Computed values

Within HLE17, a (1 1 0)-oriented ZrIrPdAl surface (F-43m, No. 216) (4.5 Å thin film) is found to have a work function Φ of 4.2 eV.
Within HSE03, the (010) surface of Sc3Mn2PdGe3 (Amm2) (11.3 Å film) (remark: not the ground state) is found to have an electronic density of states near the Fermi level (within about 0.2 eV) of 0.422 states/eV per atom, an electron spin polarization in an energy window around E$_F$ of 19.76 % and a largest local spin magnetic moment μ$_{spin}$ of 4.133 Bohr magnetons.
Within DFT (PBEsol), Fe substituting for Ge in NiIn2GeO6 (R3) (1 in 4) (remark: doubtful: the cell isn't fully relaxed) is found to have an energy of substitution of 1.8 eV.
Within DFT (PBEsol), Ni$_3$PtPd$_3$Al (C2/c, No. 15) (remark: doubtful) is found to have an electronic density of states near the Fermi level (within about 0.4 eV) of 1.130 states/eV per atom.
FePtNi (C2) was studied in EAM (force field), where its volume per atom equals 12 Å3/atom.
Within DFT (PBEsol), the neutral nickel vacancy (next to 1 Al, 3 La, 7 Ni and 1 Rh) in La$_2$RhNi$_8$Al (Cmmm, No. 65) (36-atom cell, μ$_i$ = μ$_i$(pure element)) is found to have an E$_f$ of 1.1 eV.
A neutral N interstitial in Ag2GaAl6 (C2/m) (27-atom cell, from the pure elements) was studied in DFT (PBEsol), where its E$_f$ equals -0.5 eV.
Within HISS, a (11-20)-oriented Sc$_4$Pt$_2$AgZn surface (R-3m, No. 166) (7.0 Å thin film) is found to have a calculated electronic band gap of 0.0 eV.
a (1 0 0)-oriented LaNbMnGe$_2$ surface (I-4m2, No. 119) (4.0 Å thin film) was studied in rev-vdW-DF2, where its net spin moment equals 0.2 μB per atom.
TiMo$_3$Ga$_2$C$_2$ (P3m1, No. 156) was studied in DFT (r2SCAN), where its electronic density of states near the Fermi level (within about 0.2 eV) equals 0.421 states/eV per atom.
Within DFT (r2SCAN), Sc2V3O8 (C2/m) is found to have a formation energy per atom of -3.1 eV per atom.
Within r2SCAN+D3(BJ), AgNCO (Cmcm, No. 63) is found to have a unit-cell parameter a of 3.698 Å, a cell length b of 10.92 Å and a c-axis lattice parameter of 5.822 Å. Experimentally, AgNCO (Cmcm) has a = 3.88, b = 10.752, c = 5.804 Å (crystal structure redetermination, on the paper's own axes).
Within TM, a neutral phosphorus antisite on the aluminum site (site 2 of 2) in ordered Ga$_{0.75}$Al$_{0.25}$P$_{0.625}$Sb$_{0.375}$ (R3m, No. 160) (48-atom cell, μ$_i$ = μ$_i$(pure element)) (remark: doubtful: it includes the strain energy of another functional's geometry) is found to have an E$_f$ of 1.6 eV.
A (110) film of CaHg (about 10 Å thick, with Mg for the outermost Hg) was studied in DFT (PBEsol), where its electronic density of states near the Fermi level (within about 0.2 eV) equals 0.811 states/eV per atom.
A (010) film of SrNiF4 (about 7 Å thick (on the ordered crystal's own axes)) was studied in DFT (r2SCAN) (remark: not the ground state), where its net spin moment equals 0.3 μB per atom.
Within hybrid DFT (HSE06), the (100) surface of Hf3CoGe2 (Pnma) (5.3 Å film) is found to have a work function Φ of 4.2 eV.
Within hybrid DFT (HSE06), NbMo$_2$C$_3$ (P-62c, No. 190) is found to have a polycrystalline P-wave velocity of 8.702 km/s, a shear sound speed (polycrystalline) of 5.022 km/s and a Debye temperature from elastic constants of 757.8 K.
Within DFT (PBEsol), an yttrium dopant on a tantalum site (7-fold site) in Ta$_3$B$_4$ (Immm, No. 71) (1 of 15 replaced) is found to have an energy of substitution of 1.7 eV.
The (100) surface of LaPdSb2 (P4/nmm) (8.9 Å film) was studied in DFT (PBEsol), where its specific surface energy equals 0.9 J/m^2.
a (10-10)-oriented Sc$_2$MnRh$_3$ surface (P-3m1, No. 164) (11.5 Å thin film) was studied in DFT (PBEsol), where its electronic density of states near the Fermi level (within about 0.2 eV) equals 0.552 states/eV per atom, its electron spin polarization in an energy window around E$_F$ equals 7.19 % and its largest local spin magnetic moment μ$_{spin}$ equals 3.797 Bohr magnetons.
Mg2Cr2O7 (C2/m) was studied in LDA+U+SOC, where its net spin moment equals 0.2 μB per atom.
The neutral aluminum vacancy (site 4 of 4) in Sc$_3$HfAl$_8$ (Cm, No. 8) (36 atoms per supercell) was studied in vdW-DF-cx, where its electronic density of states near the Fermi level (within about 0.4 eV) equals 0.603 states/eV per atom.
Within DFT (r2SCAN), MnFe$_3$ (P4/mmm, No. 123) is found to have an electronic density of states near the Fermi level (within about 0.2 eV) of 0.581 states/eV per atom, a mean Fermi velocity ⟨v$_F$⟩ of 3.253 10⁵ m/s, an electron spin polarization in an energy window around E$_F$ of 26.11 % and a largest local spin magnetic moment μ$_{spin}$ of 2.625 Bohr magnetons.
Within hybrid DFT (HSE06), the (001) surface of BaTiO3 (P21/m) (6.3 Å film) is found to have a calculated smallest valence-to-conduction band gap at the same k-point of 5.301 eV. As measured, bulk BaTiO3 (tetragonal, P4mm) has a smallest direct gap of 3.05 eV (single crystal, 298 K, from k^2 extrapolation, optical absorption edge).